Simulation summary

Formula  Space group  Theory  Cell volume per atom [Å^3/atom]  experiment
Na$_2$ZnGe$_2$S$_6$  Cc  OFR2  23  volume 22.68 Å³/atom (293 K, diffraction)
A15 V$_3$Ge  -  BEEF-vdW  14  volume 13.69 Å³/atom (diffraction)
Eu$_2$ZnGe$_2$OS$_6$  P$\bar{4}$2$_1$m  HSE06  23  -
cubic BaSnO3  Pm-3m  r2SCAN+D3  14  volume 13.87 Å³/atom (diffraction)